At the SevenNet-l3i5 (machine-learned potential) level, Co4NiSn10 [I4/mmm] shows a formation energy of -0.11 eV/atom.
According to PBEsol, Ta7Fe6 [R-3m] has a density of states within about 0.4 eV of the Fermi level of 1.067 states/eV per atom, a spin polarisation near the Fermi level of -12.27 % and a largest spin moment on one atom of 1.211 μB.
At the PET-OMat-S (machine-learned potential) level, CuO [P42/mmc] ((001)-plane biaxial strain: +0.5%) shows a lowest optical phonon at the zone centre (negative if imaginary) of 166.5 cm⁻¹.
At the r²SCAN level, NbMoN2 [P-6m2] shows a lattice constant a of 2.916 Å, a lattice constant c of 11.30 Å, a density of 8.650 g/cm³, a mean distance to the nearest neighbour of 2.192 Å, a shortest distance from Mo to its first shell of neighbours of 2.176 Å and a longest distance from Mo to its first shell of neighbours of 2.177 Å.
At the PBEsol level, ScGaN2 [Fd-3m] shows a volume of 10.3 Å³/atom.
According to PBEsol, murashkoite (FeP) ([100]–[001] shear strain: +3%) has a density of states within about 0.2 eV of the Fermi level of 0.289 states/eV per atom, a largest spin moment on one atom of 0.579 μB, an energy relative to the unstrained cell of 4.966 meV/atom and a shear stress of 4.835 GPa. As measured, unstrained FeP (MnP type, Pnma) has an ordered moment of 0.41 μB (for Fe, double helix).
At the PET-OMat-S (machine-learned potential) level, WPBr [P-6m2] (remark: doubtful: it includes the strain energy of another functional's geometry) shows a formation energy of 0.25 eV/atom.
According to PW91, Pb2TiNbO6 [P4/mmm] (-1.5% uniaxial strain along [110]) (remark: doubtful) has an energy relative to the unstrained cell of 1.506 meV/atom.
According to LDA, Ba2CuSe3 [P-6] (remark: doubtful: it includes the strain energy of another functional's geometry) has a formation energy of -0.94 eV/atom.
According to r²SCAN, RbBSe3 [P21/c] has a calculated smallest direct gap of 1.999 eV.
At the PBEsol level, AgCu5Sb2 [Amm2] (remark: doubtful: it relaxed to a cell whose proportions differ from the given one's by over 8%) shows a formation energy of 0.12 eV/atom.
According to PBEsol, cubic perovskite BiAlO3 has a volume of 10.6 Å³/atom.
At the PBE level, RuSi2 [Fm-3m] shows a density of states within about 0.2 eV of the Fermi level of 0.777 states/eV per atom and a mean Fermi velocity of 5.314 10⁵ m/s.
At the PBE level, HfGe3O8 [Cmmm] shows a calculated smallest direct gap of 1.773 eV.
According to PBEsol, Li2CrF6 [P42/mnm] has a volume of 10.2 Å³/atom. As measured, Li2CrF6 (P21/c) has a volume of 10.38 Å³/atom (diffraction).
According to PBEsol, Re3O4 [R-3m] (at 6 gigapascals) has a volume of 10.1 Å³/atom.
At the MACE-MPA-0 (machine-learned potential) level, Pb2TiSnO6 [Pmm2] shows a volume of 13.7 Å³/atom.
At the LDA level, Mg3ZnO4 [P-3m1] (P-3m1 order with 25% unlike pairs) (remark: doubtful: it includes the strain energy of another functional's geometry) shows an energy relative to the P-6m2 order of 3.399 meV/atom.
According to HSE03, Ga5AlAs5Sb [P3m1] has a calculated band gap of 0.30 eV.
According to PBE+D3(BJ), Sb2Se3 [Pnma] (under uniaxial strain of -0.75% in the [010] direction) has a lattice constant a of 11.70 Å, a lattice constant b of 3.959 Å, a lattice constant c of 11.35 Å, a density of 6.072 g/cm³, a mean distance to the nearest neighbour of 2.690 Å and a shortest distance from Sb to its first shell of neighbours of 2.642 Å. Experiment gives Sb2Se3 (Pnma) a = 11.68 Å (300 K, on the paper's own axes). Experiment gives unstrained Sb2Se3 (Pnma) a density of 5.848 g/cm³.
At the PBEsol level, Fe4CoNi3 [I4/mmm] (+1.5% uniaxial strain along [001]) shows a lattice constant a of 4.930 Å, a lattice constant c of 7.082 Å, a density of 8.845 g/cm³, a mean distance to the nearest neighbour of 2.465 Å, a shortest distance from Ni to its first shell of neighbours of 2.465 Å and a longest distance from Ni to its first shell of neighbours of 2.484 Å.
At the rigid-ion Morse (force field) level, α-Fe2O3 [R-3c] shows a volume of 9.5 Å³/atom. Experiment gives it a volume of 10.06 Å³/atom (diffraction).
At the r²SCAN level, Na2CoGaO4 [C2/m] (+2.4% uniaxial strain along [010]) shows a calculated smallest direct gap of 2.038 eV.
According to SevenNet-l3i5 (machine-learned potential), ZnSiO3 [Cm] has a bulk modulus of 68 GPa. In the lab, ZnSiO3 (clinopyroxene P21/c) shows a bulk modulus of 68 GPa (high-pressure phase).